Calculated properties

Within r²SCAN, F substituting for O in stishovite (SiO2) [P42/mnm] (1 in 16) is found to have an a-axis lattice constant of 4.263 Å, a c of 2.690 Å, a ⟨d_NN⟩ (dopant site, 3-fold coordination) of 1.986 Å and a change in average atomic volume of 4.530 %.
Within GGA-PBEsol, Li₃AgPCl [R3m, rhombohedral] is found to have an a-axis lattice constant of 7.088 Å, a c of 8.106 Å, a mass density of 2.756 g/cc, a ⟨d_NN⟩ of 2.358 Å and a minimum interatomic distance of 2.330 Å.
MgZnO₂ [Cm, monoclinic] was studied in GGA-PBEsol, where its a-axis lattice constant equals 11.71 Å, its unit-cell parameter b equals 3.269 Å and its c equals 7.656 Å.
Se-site Br (site 5 of 5) in Ge₈SSe₇ [Pm, monoclinic] (doped with 7.14% bromine) was studied in rev-vdW-DF2, where its a-axis lattice constant equals 4.341 Å, its unit-cell parameter b equals 7.698 Å, its c equals 11.01 Å, its ⟨d_NN⟩ (dopant site, 3-fold coordination) equals 2.917 Å and its change in average atomic volume equals -1.236 %.
S-site N (site 3 of 3) in Cd₄S₃Se [R3m, rhombohedral] (site fraction 1/12) was studied in GGA-PBE, where its a-axis lattice constant equals 4.190 Å, its c equals 41.51 Å, its ⟨d_NN⟩ (dopant site, 4-fold coordination) equals 2.217 Å and its change in average atomic volume equals -2.811 %.
Within r²SCAN, Si-site Ge (4-fold site) in CoNiSi₄ [R3̄m, rhombohedral] (doped with 25% germanium) is found to have an a-axis lattice constant of 3.812 Å, a c of 18.80 Å, a ⟨d_NN⟩ (dopant site, 4-fold coordination) of 2.358 Å and a change in average atomic volume of 4.005 %.
In the lab, MgSe (rock salt, Fm-3m) shows a density of 4.21 g/cm³. Within GGA-PBE, zinc-blende MgSe [F-43m] is found to have an a-axis lattice constant of 5.992 Å, a mass density of 3.189 g/cc, a ⟨d_NN⟩ of 2.595 Å and an average distance from Se to its 4 nearest neighbors of 2.595 Å.
Within r²SCAN, ZrTiN₂ [R3̄m, rhombohedral] is found to have an a-axis lattice constant of 3.132 Å and a c of 15.28 Å.
Nb-site Zr in HfNbC₂ [R3̄m, rhombohedral] (site fraction 1/7) was studied in r²SCAN, where its a-axis lattice constant equals 3.227 Å, its c equals 15.85 Å, its ⟨d_NN⟩ (dopant site, 6-fold coordination) equals 2.303 Å and its change in average atomic volume equals 1.096 %.
Within GGA-PBEsol, Si-site Ga (next to 2 Nb, 6 Si and 4 Ta) in NbTaSi₂ [Pmm2, orthorhombic] (doped with 25% gallium) is found to have an a-axis lattice constant of 3.170 Å, a unit-cell parameter b of 4.114 Å, a c of 4.854 Å, a ⟨d_NN⟩ (dopant site, 12-fold coordination) of 2.854 Å and a change in average atomic volume of 1.250 %.
Within GGA-PBEsol, K3TeF [R-3m] is found to have an a-axis lattice constant of 7.374 Å, a c of 9.029 Å, a mass density of 3.092 g/cc, a ⟨d_NN⟩ of 2.823 Å and an average distance from F to its 6 nearest neighbors of 2.607 Å.
Na₆Cl₅Br [P2/m, monoclinic] was studied in GGA-PBE, where its a-axis lattice constant equals 5.760 Å, its unit-cell parameter b equals 5.759 Å and its c equals 9.093 Å.
Al substituting for C in SiCO4 [P21] (1 in 4) was studied in GGA-PBEsol, where its a-axis lattice constant equals 4.631 Å, its unit-cell parameter b equals 4.656 Å, its c equals 6.381 Å, its ⟨d_NN⟩ (dopant site, 4-fold coordination) equals 1.747 Å and its change in average atomic volume equals 15.88 %.
Experiment gives NiGe (Pnma) a = 5.4, b = 3.45, c = 5.85 Å (powder, X-ray diffraction, on the paper's own axes). Within GGA-PBE, orthorhombic NiGe [Pnma] is found to have an a-axis lattice constant of 5.397 Å, a unit-cell parameter b of 3.485 Å, a c of 5.845 Å, a mass density of 7.935 g/cc, a ⟨d_NN⟩ of 2.355 Å and a minimum interatomic distance of 2.355 Å.
Within GGA-PBEsol, Ge5Si3 [P3m1] is found to have an a-axis lattice constant of 3.943 Å and a c of 25.87 Å.
CaCdF₄ [R3̄m, rhombohedral] was studied in GGA-PBEsol, where its a-axis lattice constant equals 3.822 Å and its c equals 18.81 Å.
Within r2SCAN+D3(BJ), Bi₂Sb₂SeTe₅ [C2/m, monoclinic] is found to have an a-axis lattice constant of 20.83 Å, a unit-cell parameter b of 4.292 Å, a c of 7.437 Å, a mass density of 6.931 g/cc, a ⟨d_NN⟩ of 3.022 Å and a β (conventional cell) of 96.61 °.
Within GGA-PBEsol, S-site N in thallium vanadium sulfide [I4̄3m, cubic] (site fraction 1/16) is found to have an a-axis lattice constant of 7.368 Å, a mean dopant–nearest-neighbour distance of 1.648 Å and a change in average atomic volume of -2.717 %.
Tl₅RbCl₅Br [Pmmm, orthorhombic] was studied in GGA-PBE, where its a-axis lattice constant equals 4.657 Å, its unit-cell parameter b equals 6.637 Å and its c equals 13.99 Å.
Within r²SCAN, Ge-site Al (site 2 of 3) in SiGe₅C₆ [P31m, trigonal] (doped with 20% aluminum) is found to have an a-axis lattice constant of 5.499 Å, a c of 5.564 Å, a ⟨d_NN⟩ (dopant site, 3-fold coordination) of 2.008 Å and a change in average atomic volume of 0.680 %.
C-site N (next to 2 C and 2 Si) in carborundum [Cm, monoclinic] (site fraction 1/15) was studied in GGA-PBE, where its a-axis lattice constant equals 10.44 Å, its unit-cell parameter b equals 3.127 Å, its c equals 7.751 Å, its ⟨d_NN⟩ (dopant site, 4-fold coordination) equals 2.146 Å and its change in average atomic volume equals 2.469 %.
Experiment gives ZrCl3 (P63/mcm) a = 6.383, c = 6.139 Å. ZrCl3 [P63/mcm] was studied in r2SCAN+D3(BJ), where its a-axis lattice constant equals 6.341 Å and its c equals 6.015 Å.
S-site P in Pb₂STe [R3̄m, rhombohedral] (site fraction 1/7) was studied in GGA-PBEsol, where its a-axis lattice constant equals 4.341 Å, its c equals 21.41 Å, its ⟨d_NN⟩ (dopant site, 6-fold coordination) equals 2.897 Å and its change in average atomic volume equals -1.090 %.
Experiment gives Al2Au (Fm-3m) a = 6 Å (fluorite, 298 K). Within GGA-PBEsol, purple plague (Al₂Au) is found to have an a-axis lattice constant of 6.000 Å.
Mo₂SeTe₃ [P2₁/m, monoclinic] was studied in r2SCAN+D3(BJ), where its a-axis lattice constant equals 6.295 Å, its unit-cell parameter b equals 3.414 Å and its c equals 13.89 Å.
Hf-site Al in HfSnS₄ [P3̄m1, trigonal] (doped with 25% aluminum) was studied in PBE+D3(BJ), where its a-axis lattice constant equals 3.625 Å, its c equals 11.33 Å, its ⟨d_NN⟩ (dopant site, 6-fold coordination) equals 2.453 Å and its change in average atomic volume equals -2.877 %.
Within r²SCAN, N-site B (next to 4 Nb and 2 Ta) in TaNbN₂ [Imm2, orthorhombic] (doped with 25% boron) is found to have an a-axis lattice constant of 2.996 Å, a unit-cell parameter b of 11.52 Å, a c of 5.215 Å, a ⟨d_NN⟩ (dopant site, 6-fold coordination) of 2.255 Å and a change in average atomic volume of 4.005 %.
Te-site As (site 2 of 4) in In₃Ga₃Se₂Te₄ [Cm, monoclinic] (site fraction 1/12) was studied in r2SCAN+D3(BJ), where its a-axis lattice constant equals 17.79 Å, its unit-cell parameter b equals 4.096 Å, its c equals 10.60 Å, its ⟨d_NN⟩ (dopant site, 3-fold coordination) equals 2.543 Å and its change in average atomic volume equals -2.585 %.
C-site B in FeCSe₃ [R3̄c, rhombohedral] (site fraction 1/6) was studied in GGA-PBEsol, where its a-axis lattice constant equals 5.769 Å, its c equals 16.68 Å, its ⟨d_NN⟩ (dopant site, 3-fold coordination) equals 1.929 Å and its change in average atomic volume equals -0.019 %.
S-site As (next to 3 W) in WMoS₄ [P6̄m2, hexagonal] (site fraction 1/16) was studied in PBE+D3(BJ), where its a-axis lattice constant equals 3.167 Å, its c equals 11.94 Å, its ⟨d_NN⟩ (dopant site, 3-fold coordination) equals 2.533 Å and its change in average atomic volume equals -0.262 %.
Al substituting for Ga (6-fold site) in alpha-Ga4GeO8 [C2/m] (1 in 8) was studied in r²SCAN, where its a-axis lattice constant equals 12.16 Å, its unit-cell parameter b equals 2.997 Å, its c equals 9.388 Å, its ⟨d_NN⟩ (dopant site, 6-fold coordination) equals 1.927 Å and its change in average atomic volume equals -1.499 %.
A 2D slab of Y₂Te₂S was studied in GGA-PBE, where its a-axis lattice constant equals 4.193 Å and its geometric thickness (center to center of the outermost atoms) equals 6.807 Å.